Simulation summary

GGA-PBE run on ScInAlN3 [P3m1] finished: lowest optical phonon at the zone centre (negative if imaginary) = 126.2 cm⁻¹
GGA-PBEsol run on antifluorite dicalcium silicide finished: shear modulus (Hill average) = 25.41 GPa, Young's modulus (Hill average) = 62.63 GPa, elastic constant C11 = 85.26 GPa, elastic constant C12 = 15.86 GPa, elastic constant C44 = 20.59 GPa
GGA-PBE run on C15 SrRh2 finished: volume = 19.5 Å³ per atom
RPBE run on ScInAl2N4 [R3m] finished: energy of formation = -0.71 eV per atom
PBEsol+D3 run on hexagonal lanthanum oxysulfide [P-3m1], under an applied pressure of 16 GPa finished: hole mass (harmonic mean over directions) = 1.601 m_e
GGA-PBEsol run on tetragonal NaZnGe [P4/nmm], cell parameters taken from NaAlGe finished: mean distance to the nearest neighbour = 2.768 Å, mean distance from the Zn site to its 8 nearest neighbours = 2.766 Å
GGA-PBEsol run on RhCuAg2 [P4/mmm] finished: Drude plasma energy (in the basal plane) = 6.376 eV, Drude plasma energy (along c) = 4.864 eV, resistivity times mean free path, ρλ (mean over directions) = 7.780 10⁻¹⁶ Ω m², resistivity times mean free path, ρλ (in the basal plane) = 6.483 10⁻¹⁶ Ω m², resistivity times mean free path, ρλ (along c) = 12.97 10⁻¹⁶ Ω m², Poisson's ratio (Hill average) = 0.356
r²SCAN run on LiZnN [F-43m], at 15 GPa finished: volume = 8.8 Å³ per atom [observed: LiZnN (F-43m) at ambient pressure: volume = 9.67 Å³/atom (diffraction)]